Simulation summary

compound; space group; case; method; calculated band gap [eV]; experiment
monoclinic ordered W0.5Mo0.5Se2; C2/m; isolated sheet, 2 layers; PBE+D3(BJ); 1.16; W0.5Mo0.5Se2 (monolayer, P63/mmc): optical gap 1.57 eV (monolayer, 300 K, photoluminescence)